First-principles data

Crystal; Space group; Case; Theory; Remark; Result; measured
MgHfIrIn; F-43m; -; HSE06 hybrid DFT; -; lowest optical phonon at the zone centre (negative if imaginary) 73.27 cm⁻¹; -
β-WB; Cmcm; -; PET-OMAD-S (machine-learned potential); -; bulk modulus 313 GPa; WB (I41/amd): bulk modulus = 381 GPa (powder, radial X-ray diffraction in a diamond anvil cell to 36 GPa)
CsBeBrCl2; Cc; +1.2% uniaxial strain along [100]; GGA-PBEsol; without LO-TO splitting; highest zone-center phonon frequency 596 cm⁻¹; -
PdAgO2; Pmmm, no. 47; biaxial ε∥ = +1%, (001) plane; MACE-MPA-0 (machine-learned potential); -; "energy relative to the unstrained cell 1.228 meV/atom; mean in-plane stress, positive in tension 1.421 GPa"; -